{"formula": "Fr2TlGaCl6", "sg": "Fm-3m", "case": "on the lattice of Fr2TlInCl6", "xc": "r²SCAN", "lowest optical phonon frequency at Γ (imaginary shown as negative) [1/cm]": 27.37, "relative permittivity εr (electronic contribution, averaged over directions)": 3.086, "n∞ (orientational average)": 1.757, "birefringence n∥ − n⊥ relative to the optic axis": 0.000}
{"formula": "InCuHfSe3", "sg": "Cmcm", "xc": "HSE03", "calculated min. direct gap [eV]": 0.581}
{"formula": "GaIn2P3", "sg": "No. 156", "case": "-1.5% biaxial strain parallel to (0001)", "xc": "r²SCAN", "out-of-plane strain normal to (0001) [%]": 0.806}
{"formula": "Al2GeMn2Si", "sg": "No. 74", "xc": "r²SCAN", "average volume per atom [Å³/atom]": 14}
{"formula": "IrPt3", "sg": "No. 65", "xc": "LDA", "calculated bandgap energy [eV]": 0.0}
{"formula": "CuPdScZn", "sg": "No. 216", "xc": "MACE-MPA-0 (machine-learned potential)", "vL (polycrystal) [km s⁻¹]": 4.080, "isotropic aggregate VS [km s⁻¹]": 1.678, "θD from the mean sound velocity [K]": 225.5}
{"formula": "MgScPtRh", "sg": "F-43m", "xc": "r²SCAN", "B0 [GPa]": 144}
{"formula": "L21 AlCu2Ti", "case": "-0.8% biaxial strain parallel to (001)", "xc": "r²SCAN", "electronic density of states near the Fermi level (within about 0.2 eV) [states/eV per atom]": 0.396, "average Fermi velocity [10⁵ m/s]": 5.317, "E(ε) − E(0) [meV/atom]": 0.467, "average in-plane normal stress (+ tensile, − compressive) [GPa]": -0.930}
{"formula": "NbV5", "sg": "No. 65", "xc": "BLYP", "electronic density of states near the Fermi level (within about 0.2 eV) [states/eV per atom]": 1.665}
{"formula": "NiAs-type ScTe", "case": "+1% strain applied along the [1-100] axis", "xc": "HISS", "average volume per atom [Å³/atom]": 26}
{"formula": "Bi2Li2MgZn", "sg": "No. 115", "xc": "LDA", "lowest optical phonon frequency at Γ (imaginary shown as negative) [1/cm]": 39.69}
{"formula": "BrCl3In4", "sg": "No. 8", "xc": "HSE", "formation enthalpy [eV per atom]": -0.8}
{"formula": "SrCaPd2Si2", "sg": "P4mm", "xc": "GGA-PBEsol", "electronic density of states near the Fermi level (within about 0.2 eV) [states/eV per atom]": 0.608, "G_Hill [GPa]": 32.37, "Young's modulus E in the Hill approximation [GPa]": 82.10, "elastic modulus C11 [GPa]": 118.5, "elastic modulus C12 [GPa]": 25.78, "elastic modulus C13 [GPa]": 42.37}
{"formula": "Bi2PdPt2", "sg": "No. 166", "case": "+1% biaxial strain parallel to (0001)", "xc": "r²SCAN", "out-of-plane strain normal to (0001) [%]": -1.099}
{"formula": "Cu2GeTe4Zn", "sg": "No. 121", "case": "ε = +1.5% along [100], all other strain components zero", "xc": "PET-MAD-S 1.6 (machine-learned potential)", "E(ε) − E(0) [meV/atom]": 1.302, "uniaxial stress (tension positive) [GPa]": 1.026}
{"formula": "Ge2IrNi", "sg": "No. 26", "xc": "HSE", "average volume per atom [Å³/atom]": 14}
{"formula": "Cu3Ni2", "sg": "C2/m", "case": "on the lattice of Mo3Ni2", "xc": "TM", "calculated bandgap energy [eV]": 0.0}
{"formula": "Rh3Cd", "sg": "P63/mmc", "xc": "r²SCAN+SOC", "average volume per atom [Å³/atom]": 15}
{"formula": "Mo2TaW", "sg": "No. 123", "xc": "GGA-PBEsol", "formation enthalpy [eV per atom]": -0.1}
{"formula": "GeHg2P4Sn", "sg": "No. 82", "xc": "AM05", "average volume per atom [Å³/atom]": 24}
{"formula": "quaternary Heusler CoMnNiSn", "case": "+0.5% biaxial strain parallel to (001)", "xc": "HISS", "calculated bandgap energy [eV]": 0.0}
{"formula": "Cu2HgSnSe2Te2", "sg": "Fmm2", "xc": "LDA", "formation enthalpy [eV per atom]": -0.1}
{"formula": "3R-WSe2", "sg": "R3m", "case": "+0.5% biaxial strain in the (0001) plane", "experiment": "unstrained WSe2 (P63/mmc): volume = 20.26 Å³/atom (diffraction)", "xc": "vdW-DF2", "average volume per atom [Å³/atom]": 24}
{"formula": "AsCdISr", "sg": "No. 166", "case": "same cell size and shape as SrZnAsI", "xc": "r²SCAN+rVV10", "calculated bandgap energy [eV]": 1.6}